How well do first-principles methods describe CaB12H12 (C2/c)?

Volume. Calculations give 9.24 Å³/atom with r2SCAN. In the lab it is 9.31 Å³/atom (293 K, diffraction).